ordered CaAuP0.5Sb0.5 (P3m1) | HSE06 | calculated band gap 0.00 eV
N5 Nb3 V2 (Cm) | PBEsol | density of states within about 0.4 eV of the Fermi level 0.217 states/eV per atom
Br2 Cl4 Cs2 Sn1 (I4/mmm), Te at the Br position (TeBr), site fraction 1/8 | WC | substitution energy 2.76 eV
Pt3 S4 Se4 V1 (Pm), nanosheet, 2L | vdW-DF (remark: doubtful) | ionization potential 5.36 eV
Ag1 Al1 Ni1 Ta1 (F-43m), Au at the Ni position (AuNi), site fraction 1/8 | PBEsol | lattice constant a 6.219 Å | mean distance from the doped site to its 8 nearest neighbours 2.784 Å | change in volume per atom 1.577 %
Ca2Zn3Ge (Pmc21), (010) surface, 7.7 Å film | r2SCAN+SOC (remark: doubtful) | density of states within about 0.2 eV of the Fermi level 0.569 states/eV per atom
ordered Mg0.5Zn0.5Ag2SiS4 (Amm2) | B1WC (remark: doubtful: it includes the strain energy of another functional's geometry) | energy of mixing from MgAg2SiS4 and ZnAg2SiS4 in the I-42m structure 3.247 meV/atom
(101)-oriented Fe4 Zn3 surface (I4/mmm), thickness t = 8.6 Å | r2SCAN | density of states within about 0.2 eV of the Fermi level 0.591 states/eV per atom | spin polarisation near the Fermi level -42.27 % | largest spin moment on one atom 3.070 μB
hexagonal Ga2S3, Cd at the Ga position (CdGa) (site 2 of 2), site fraction 1/12 | HSE06 | calculated widest gap near the Fermi level 1.590 eV | calculated gap between filled and empty levels 1.590 eV | net spin moment of the cell 1 μB | largest spin moment on one atom 0.406 μB [lab value: undoped Ga2S3 (α): optical gap 3.42 eV (77 K)]
HgIn4As4Se (R3m) | PET-OMAD-S (machine-learned potential) | formation energy -0.21 eV/atom
(001)-oriented B1 Ba1 Pd4 surface (Pnma), thickness t = 17.9 Å | v2-sregTM | work function 2.98 eV
Ag3 Co2 Cu3 (R-3m) | PBEsol | density of states within about 0.4 eV of the Fermi level 0.709 states/eV per atom | spin polarisation near the Fermi level -57.45 % | largest spin moment on one atom 1.727 μB
Ba1 Ga2 Ir1 (P6_3/mmc), neutral Ir self-interstitial (Ir_i), 32 atoms per supercell, pure elements as reference | MS1 (remark: doubtful: it includes the strain energy of another functional's geometry) | formation energy 1.53 eV
Au1 Cu1 Mg8 O10 (P4/m) | r2SCAN | density of states within about 0.4 eV of the Fermi level 0.285 states/eV per atom
Bi1 Br1 S1 (P2_1/m), neutral S vacancy (VS), 24 atoms per supercell, pure elements as reference | rVV10 | formation energy 1.60 eV
KLiS (P4/nmm), (100) surface, 17.1 Å film | BLYP (remark: doubtful: it includes the strain energy of another functional's geometry) | surface energy 0.33 J/m2
Hf3 In3 Rh2 (P31m), Ga at the In position (GaIn), site fraction 1/18 | HSE06 | density of states within about 0.4 eV of the Fermi level 0.339 states/eV per atom
Ni1 Ti2 (Fd-3m), Hf at the Ti position (HfTi) (6-fold site), site fraction 1/16 | HSE06 | substitution energy 0.22 eV
Ta2PtPd4 (C2/m), (100) surface, 8.9 Å film | HSE06 (remark: doubtful: it includes the strain energy of another functional's geometry) | surface energy 2.21 J/m2
Ba1 Mn1 P2 S8 (P-3) | PBEsol | magnetic moment 0.25 μB/atom
Nb5Te4 (I4/m), B substituting for Te, 1 in 12 | PBEsol | density of states within about 0.4 eV of the Fermi level 0.574 states/eV per atom
Heusler Co2MnGa (Fm-3m), Mg substituting for Co, 1 in 16 | r2SCAN+rVV10 | density of states within about 0.4 eV of the Fermi level 0.664 states/eV per atom | spin polarisation near the Fermi level 4.27 % | net spin moment of the cell 37.47 μB | largest spin moment on one atom 3.152 μB
TaMoO4 (Cmmm), (100) surface, 13.9 Å film | BEEF-vdW | work function 4.64 eV
In2 Pt1 Y6 (P-62m), Pb at the In position (PbIn), site fraction 1/6 | PBEsol | density of states within about 0.4 eV of the Fermi level 1.321 states/eV per atom
(100)-oriented As1 Au1 Te1 surface (C2/m), thickness t = 11.8 Å | r2SCAN+rVV10 | calculated band gap 0.00 eV
Al4 C1 O4 (Cmc2_1), Ni at the Al position (NiAl) (site 2 of 3), site fraction 1/24 | HSE06 | calculated widest gap near the Fermi level 2.543 eV | calculated gap between filled and empty levels 2.543 eV | net spin moment of the cell 3 μB | largest spin moment on one atom 1.921 μB
TiTaMoCo (F-43m) | SevenNet-0 (machine-learned potential) | formation energy -0.30 eV/atom
Al3 As7 Ga4 (R3), neutral Ga vacancy (VGa) (site 1 of 2), 56 atoms per supercell, pure elements as reference | SevenNet-0 (machine-learned potential) | formation energy 2.04 eV
Ag1 Au5 (P4/mmm), neutral N at an interstitial site (N_i), 24-site supercell | r2SCAN | density of states within about 0.4 eV of the Fermi level 0.309 states/eV per atom
Al1 Ir1 Li1 Nb1 (F-43m), neutral Li-on-Ir antisite (LiIr), 32 atoms per supercell, pure elements as reference | LAK | formation energy 5.43 eV
Mo4 Nb3 W1 (P4/mmm) | HSE06 | density of states within about 0.4 eV of the Fermi level 0.471 states/eV per atom
(11-20)-oriented PdCoO2 delafossite surface, thickness t = 4.2 Å | PBEsol | work function 4.59 eV [lab value: PdCoO2 (R-3m): work function 7.8 eV (single crystal, (0001) face, scanning tunnelling microscopy)]